Simulation summary

1. V2ZnN (R-3m, No. 166): PET-OMat-S (machine-learned potential) (remark: without LO-TO splitting) highest zone-center phonon frequency 612 cm-1
2. RbBrF6 (R-3m), +3% biaxial strain in the (10-10) plane: PET-OMat-S (machine-learned potential) (remark: without LO-TO splitting) highest zone-center phonon frequency 534 cm-1; vs observed: unstrained RbBrF6 (R-3): highest zone-centre phonon 564 cm⁻¹ (powder, Raman spectroscopy at room temperature)